Computed values

With r2SCAN, we obtain for cubic Ir3W (space group Pm-3m, No. 221) a mass density of 21.79 g/cm3, an average nearest-neighbour interatomic distance of 2.736 angstrom, a lattice parameter along the a axis of 3.870 angstrom and an Ir-site bond length averaged over the 12 nearest neighbours of 2.736 angstrom.

With MS1, we obtain for tetragonal AgScSe4Si (space group I-4, No. 82) a me* of 0.81 m_0.

With HSE06, we obtain for orthorhombic Mo2TaV (space group Cmmm, No. 65) a DOS near EF (about ±0.2 eV) of 0.627 states/eV per atom and a ⟨vF⟩ of 5.788 10⁵ m/s.

With B3LYP, we obtain for CsScTe2 (space group R-3m) a theoretical lowest direct bandgap of 2.546 eV.

With rMS-RPBEl, we obtain for Pd2Ga3 (space group P-3m1) a DOS near EF (about ±0.2 eV) of 0.278 states/eV per atom.

Calculations on LaPd4Zn (space group Cmmm) (-4.5% biaxial strain in the (100) plane) with HISS yield a theoretical Eg of 0.0 eV.

With PBEsol, we obtain for triclinic AgGaGeS3Se (space group P1, No. 1) a Debye temperature from elastic constants of 243.0 K.

With BEEF-vdW, we obtain for rhombohedral BeCd3Se3Te (space group R3m, No. 160) a V/N of 28 Å3/atom.

With r2SCAN, we obtain for tetragonal Au3LiLu4 (space group P4/mmm, No. 123) a V/N of 22 Å3/atom.

Calculations on Ba3Ti2O7 (space group Fmm2) (-0.75% uniaxial strain along [010]) with PBEsol yield an ε(0) of 47.

With PBEsol, we obtain for tetragonal B2CCu2La (space group I4/mmm, No. 139) a C33 of 160.3 GPa, a C44 of 66.76 GPa, a ħω_p (directional average) of 4.984 eV, an ab-plane unscreened plasma frequency of 5.118 eV, an intraband plasma energy for polarisation parallel to the c axis of 4.705 eV and a direction-averaged resistivity scaling figure of merit (ρ0λ) of 11.13 10⁻¹⁶ Ω m².

With HSE06+D3, we obtain for trigonal HfMo2O8 (space group P-3m1, No. 164) a lowest Γ-point phonon frequency excluding acoustic modes (imaginary reported as negative) of 44.06 cm^-1.

With HSE06, we obtain for cristobalite-type AlO4P (space group I-4, No. 82) (+1.5% uniaxial strain along [100]) a V/N of 16 Å3/atom. In the lab, unstrained AlO4P (P3221) shows a volume of 12.88 Å³/atom (298 K, diffraction).

Calculations on RuCu2 (space group Cmcm) with PBEsol+DMFT yield a theoretical Eg of 0.0 eV.

Calculations on YZn2Ga (space group Amm2) with PBEsol yield a Debye temperature from elastic constants of 358.4 K.

Calculations on SrPb5Te6 (space group C2/m) with r2SCAN0 yield a theoretical lowest direct bandgap of 2.362 eV.

Calculations on rhombohedral AuH2Li (space group R-3m, No. 166) (-1% uniaxial strain along [11-20]) with vdW-DF2 yield a strain energy per atom of 0.192 meV/atom and a uniaxial stress (+ tensile, − compressive) of -0.346 GPa.

Calculations on tetragonal ordered Cs0.5Rb0.5In0.5Ga0.5O2 (space group I-4, No. 82) (at 3 GPa) with HSE06 yield a theoretical lowest direct bandgap of 4.092 eV.

Calculations on wurtzite MgTe with BLYP yield a V/N of 36 Å3/atom. As measured, it has a volume of 32.42 Å³/atom (diffraction).

With HSE06, we obtain for orthorhombic ordered Ti2BiSb2.5As0.5 (space group Amm2, No. 38) an enthalpy of formation of -0.4 eV per atom.

With HSE06, we obtain for orthorhombic ordered In0.75Al0.25As0.5Sb0.5 (space group Cmm2, No. 35) a V/N of 30 Å3/atom.

With PBEsol, we obtain for Li4CuNF2 (space group Immm) a lowest Γ-point phonon frequency excluding acoustic modes (imaginary reported as negative) of -140.4 cm^-1.

Calculations on rhombohedral ordered In0.8Ga0.2P0.2As0.8 (space group R3m, No. 160) (+4.5% biaxial strain in the (0001) plane, other dimensions held) with r2SCAN yield a lowest Γ-point phonon frequency excluding acoustic modes (imaginary reported as negative) of 35.82 cm^-1.

Calculations on RbCdIrBr6 (space group P312) with HSE06 yield an enthalpy of formation of -1.0 eV per atom.

Calculations on monoclinic CGe4 (space group C2/m, No. 12) with GFN1-xTB (tight binding) yield a V/N of 19 Å3/atom.

Calculations on orthorhombic ordered Ba0.5Ca0.5Ga2O4 (space group Imm2, No. 44) (at 15 GPa) with r2SCAN yield a lattice parameter along the a axis of 7.852 angstrom, a b-axis lattice constant of 8.890 angstrom, a c of 4.951 angstrom, a mass density of 5.614 g/cm3, an average nearest-neighbour interatomic distance of 1.901 angstrom and a distance from barium to the closest atom in its first coordination shell of 2.645 angstrom. Experiment gives Ba0.5Ca0.5Ga2O4 (Imm2) a = 8.254, b = 9.208, c = 5.161 Å (293 K, diffraction, on the paper's own axes).

With GW (G0W0 from r2SCAN), we obtain for trigonal HgS3Se3Zn5 (space group P3m1, No. 156) a theoretical Eg of 1.9 eV.

With r2SCAN, we obtain for cubic BHfPt3 (space group Pm-3m, No. 221) a V/N of 15 Å3/atom.

Calculations on rhombohedral ordered GaP0.6Sb0.4 (space group R3m, No. 160) with HSE06 yield a theoretical Eg of 0.4 eV.

With HISS, we obtain for orthorhombic Pb2S3Zn (space group Immm, No. 71) a theoretical Eg of 0.8 eV.

With HSE06, we obtain for monoclinic LuO6Sc2Sn3 (space group C2/m, No. 12) an enthalpy of formation of -2.5 eV per atom.

Calculations on tetragonal Cu2InPSe4 (space group I-42m, No. 121) with WC (remark: doubtful: the gap is so narrow that the bands may be crossed or inverted) yield a theoretical lowest direct bandgap of 0.299 eV.